Computed values

| crystal | symmetry | system | functional | remark | result | observed |
|---|---|---|---|---|---|---|
| monoclinic V2Ho2C3 (2 0 -1) surface | C2/m | - | DFT (r2SCAN) | - | surface formation energy 2.0 J m⁻² | - |
| MgCu2Si | Fm-3m | - | DFT (r2SCAN) | - | ΔE_f 0.0 eV atom⁻¹ | - |
| tetragonal ZnCo2Si (1 0 2) surface | P4/mmm | no spin | DFT-PBEsol | - | workfunction 5.1 eV | - |
| Sc12Co6Sn | Im-3 | - | DFT (r2SCAN) | - | net spin moment 0.0 μB/atom | - |
| ZnIn2SnN4 | I-42m | - | DFT (r2SCAN) | - | volumetric mass density 6.71 g/cc; decomposition energy ΔE_d (compound minus competing phases) 20 meV per atom; atomisation energy per atom 3.66 eV atom⁻¹ | - |
| Tb5SnTe5 | C2/m | - | DFT (r2SCAN) | - | ρ_ph(300 K) along the best-conducting direction (r2SCAN) 30.92 μΩ-cm | - |
| Ca3TeSe2 | Immm | - | an optimally tuned hybrid (PBE-based, with a spin-orbit correction) | - | offset of the lowest direct gap above the band gap, calculated with the optimally tuned hybrid 0.56 eV | - |
| orthorhombic Sc2CeS4 | Cmcm | - | DFT (r2SCAN) | the magnetic order is undecided | net spin moment 0.2 μB/atom | - |
| rhombohedral Al5Ag12Sr2 | R-3m | - | DFT (r2SCAN) | - | ΔE_f -0.2 eV atom⁻¹ | - |
| Fe2SiO4 | Pnma | - | Boltzmann equation in r2SCAN+U | without scattering by spins | ratio of maximum to minimum directional lattice thermal conductivity at room temperature from the Boltzmann transport equation with r2SCAN+U 2.25; κ_lat along the lowest-conductivity axis (T = 300 K, BTE, r²SCAN+U) 2.29 W/(m·K); orientation-averaged phonon thermal conductivity at room temperature from r²SCAN+U Boltzmann transport calculations 4.07 W/(m·K); mean phonon thermal conductivity κ_ph at room temperature and 50 nm grain size calculated using r2SCAN with a Hubbard U correction 2.9 W/(m·K) | thermal conductivity = 3 W/(m K) (polycrystal, 94% dense, 295 K, quoted from Takeda et al.) |
| triclinic AlCu5Pt4 (1 2 2) surface | P-1 | - | DFT (r2SCAN) | - | workfunction 5.1 eV | - |
| orthorhombic AgMgAs (4 1 0) surface | Pnma | - | DFT (r2SCAN) | - | surface formation energy 0.6 J m⁻² | - |